| compound | space group | method | volume [Å³ per atom] | lab value |
|---|---|---|---|---|
| Ca5 Nb4 O15 | P-3c1, No. 165 | HSE | 12 | - |
| Mg1 Ru6 Zr5 | Immm, No. 71 | r²SCAN | 17 | - |
| La2OSeF2 | R-3m | r²SCAN | 19 | - |
| Cd1 S1 | P6₃mc, No. 186 | r²SCAN | 25 | Cd1 S1 (F-43m): volume = 24.81 Å³/atom (diffraction) |
| B2 Co1 Fe1 | Pmc2₁, No. 26 | r²SCAN | 8 | - |
| Bi2 Ca2 Mg1 | Cmc2₁, No. 36 | r²SCAN | 32 | - |
| ZnTa2O6 | Pbcn | r2SCANh | 11 | volume = 11.32 Å³/atom (diffraction) |
| Ba1 O6 Sr1 Ti2 | I4mm, No. 107 | HSE | 12 | - |
| N2 O1 Sr3 Zn1 | P4/mmm, No. 123 | r²SCAN | 18 | - |
| Al1 Cu1 Ge1 S4 | I-4, No. 82 | HSE | 21 | - |
| Cs2SiAs2 | Ibam | r²SCAN | 36 | volume = 35.06 Å³/atom (diffraction) |
| MgZnPtO4 | P4122 | r²SCAN | 11 | - |
| CuAuS | Cmcm | r²SCAN | 21 | - |
| Ba3SnBr2 | Immm | r2SCAN+rVV10 | 41 | - |
| LiDyOSe | P4/nmm | r2SCAN+rVV10 | 17 | - |
| BaSr4O5 | R-3m | r2SCAN+rVV10 | 18 | - |
| Bi1 In2 | P6₃/mmc, No. 194 | LDA | 27 | - |
| Ca2Al6O11 | Pnnm | PBE0 | 11 | - |
| O6 Pt3 Zn1 | Cmmm, No. 65 | r²SCAN | 11 | - |
| Cu1 P1 S3 | P4₂/mnm, No. 136 | r²SCAN | 21 | - |
| Fe2 Ga3 Mn1 | C2/m, No. 12 | r²SCAN | 13 | - |
| cubic CaGeO₃ perovskite | - | r²SCAN | 10 | CaGeO3 (Pnma): volume = 10.32 Å³/atom (diffraction) |
| cubic spinel CoFe₂O₄ | - | r2SCAN+U | 11 | - |
| Cu1 Mn1 Ni1 O4 | Imma, No. 74 | r2SCAN+U | 10 | - |
| Al1 Nd3 Se6 | Cmc2₁, No. 36 | r2SCAN+rVV10 | 28 | - |
| Au2 Ca1 In1 | P6₃/mmc, No. 194 | r²SCAN | 22 | - |
| columbite-type MgV₂O₆ | - | r²SCAN | 10 | MgV2O6 (C2/m): volume = 11.28 Å³/atom (diffraction) |
| Cu2MgSnTe4 | I-42m | HSE | 30 | - |
| Ni6 V1 W1 | Pmm2, No. 25 | r²SCAN | 11 | - |
| Cr1 Mo1 O4 | Cmmm, No. 65 | r²SCAN | 10 | - |
| Nb2 O41 Sb24 | P222, No. 16 | r²SCAN | 15 | - |
| Ag2 Mg1 Sr1 | Pnma, No. 62 | r²SCAN | 25 | - |